Task: estimate the GW (G0W0 from PBEsol) result for calcium nitride chloride [P-3m1].
Answer: calculated Eg 3.3 eV

Q: What does HSE06@PBE give for Pb3SSe2 [P-3m1]?
A: The calculated Eg is 0.6 eV.

Q: What does r2SCAN give for In5N2P3 [Cm] (-3% biaxial strain in the (11-20) plane, other dimensions held)?
A: The calculated Eg is 0.0 eV.

Task: estimate the PBE result for Na2SO [P31m].
Answer: calculated Eg 1.1 eV

Task: estimate the revPBE result for Ti2WHfO8 [C222] (+3% biaxial strain in the (001) plane).
Answer: calculated Eg 0.0 eV

Q: What does LDA give for Mg4Cd3O7 [Imm2]?
A: The calculated Eg is 1.1 eV.

Task: estimate the HSE03 result for double perovskite MoCoBa2O6 (at 10 GPa).
Answer: calculated Eg 0.0 eV

Task: estimate the PW91 result for InCuPd2 [P3m1] (on the lattice of Ag2CuIn).
Answer: calculated Eg 0.0 eV

When unstrained SiO2 (amorphous, fused silica) is measured, the band gap is 8.9 eV.
Q: What does HSE06@PBE give for silica [Cmce] (+0.5% uniaxial strain along [010])?
A: The calculated Eg is 7.2 eV.

Q: What does PBE+D3(BJ) give for ordered Mo0.75W0.25Se2 [Imm2]?
A: The calculated Eg is 0.8 eV.

As measured, InSe (layered bulk crystal, polytype not specified, R3m) has a band gap of 1.35 eV (optical transmission).
Task: estimate the LDA result for indium monoselenide [Pnnm] (started as Pnnm) (remark: doubtful).
Answer: calculated Eg 0.2 eV

In the lab, CaF2 (Fm-3m) shows a band gap of 12.0 eV (fluorite).
Q: What does GW (G0W0 from LDA) give for fluorite calcium fluoride?
A: The calculated Eg is 11.0 eV.

Task: estimate the PBE0@PBE result for Be2Zn2STe3 [Cm].
Answer: calculated Eg 2.9 eV

Q: What does PBEsol give for Ru3W [Pmmm]?
A: The calculated Eg is 0.0 eV.

Q: What does LDA give for AlGa2As3 [P3m1]?
A: The calculated Eg is 0.3 eV.

Q: What does r2SCAN give for MnLa2SiO6 [P-1] (remark: not the ground state)?
A: The calculated Eg is 2.3 eV.